DFT results

We ran LDA on NbZrN2 in P-6m2, hexagonal ((0001) biaxial strain, ε = -1.5%) and found that its average DOS within approximately ±0.2 eV of the Fermi level is 0.326 states/eV per atom, its average electron speed at the Fermi level is 4.586 10⁵ m/s, its E_strained − E_unstrained is 10.93 meV per atom and its direction-averaged in-plane stress σ_ip (positive for tension) is -10.61 GPa.
We ran GFN1-xTB (tight binding) on Si5C3 in Pm, monoclinic (ε = +2% along [100], all other strain components zero) and found that its average DOS within approximately ±0.2 eV of the Fermi level is 0.124 states/eV per atom, its E_strained − E_unstrained is 4.645 meV per atom and its stress along the uniaxial loading direction (positive for tension) is 5.291 GPa.
We ran PBEsol on cubic perovskite barium titanate (applied [110]–[001] shear of +1.5%) and found that its mean nearest-neighbour (NN) spacing is 2.153 Å, its shortest O–neighbor distance in the first coordination shell is 1.991 Å and its longest O–X distance (X = first-shell neighbor) is 1.991 Å.
We ran MACE-MPA-0 (machine-learned potential) on GaIn2LuO6 in R3, rhombohedral and found that its Hill-averaged shear modulus G_H is 67.51 GPa, its Young's modulus (Voigt–Reuss–Hill average) is 177.8 GPa, its second-order elastic constant C11 is 279.4 GPa, its second-order elastic constant C12 is 138.9 GPa, its second-order elastic constant C13 is 104.2 GPa and its second-order elastic constant C33 is 219.8 GPa.
We ran PBEsol on Ga2NSb in P-4m2, tetragonal and found that its V/N is 18 Å³/atom.
We ran PBE on Ni4Si2P in Pnma and found that its V/N is 12 Å³/atom.
We ran PBEsol on In2AlSb3 in Imm2 and found that its V/N is 33 Å³/atom.
When antiferrodistortive europium titanate is calculated with LDA, the V/N is 11 Å³/atom. Measurements on EuTiO3 (Pm-3m) find a volume of 11.91 Å³/atom (diffraction).
When Li2AuAgCd4 in R3m is calculated with PET-OMAD-S (machine-learned potential), the V/N is 18 Å³/atom.
We ran PBE0@PBE on NbBiLi2O6 in R-3, rhombohedral and found that its calculated band-gap energy is 3.4 eV.
We ran PBE+D3(BJ) on WTaSe4 in P-6m2, hexagonal (+1% uniaxial deformation along [11-20]) and found that its V/N is 21 Å³/atom.
We ran LDA on InSc2N3 in Immm, orthorhombic and found that its electron effective mass m* is 0.39 m_0.